Simulation summary

## InTe in Fm-3m, Ag substituting for In, 1 in 16
SOGGA results
DOS within ~0.4 eV of EF: 0.379 states/eV per atom

## L10 VIr in #123, substitutional Pd on the vanadium site, 1 in 16
optB88-vdW results
DOS within ~0.4 eV of EF: 1.032 states/eV per atom
DOS spin polarization near EF: -1.31 %
total spin moment per cell: 1.83 μB
maximum atom-resolved spin moment: 0.649 μB

## hexagonal LiO in P63/mmc
DFT-PBEsol results
mean atomic volume: 8.0 Å^3/atom
expt.: volume 8.47 Å³/atom (diffraction)

## IrAsTe in P213
vdW-DF-cx results
remark: doubtful: it includes the strain energy of another functional's geometry
formation energy per atom: -0.42 eV atom⁻¹

## rock-salt PbSe in Fm-3m, Ta substituting for Pb, 1 in 16
DFT (LDA) results
remark: doubtful: it includes the strain energy of another functional's geometry
substitutional energy: 2.63 eV

## cubic LiScPdSn in #216, substitutional Ga on the Sn site, 1 in 8
mBJ results
calculated widest band gap in the vicinity of the Fermi level: 0.423 eV
calculated highest occupied to lowest unoccupied eigenvalue gap: 0.000 eV

## hexagonal Mg₃Au in #185, substitutional Cu on the Au site, 1 in 6
hybrid DFT (HSE06) results
DOS within ~0.4 eV of EF: 0.267 states/eV per atom

## NdRu2Ge2 in I4/mmm, (100) surface, 8.4 Å film
MACE-MPA-0 (machine-learned potential) results
γ_surf: 1.65 J/m2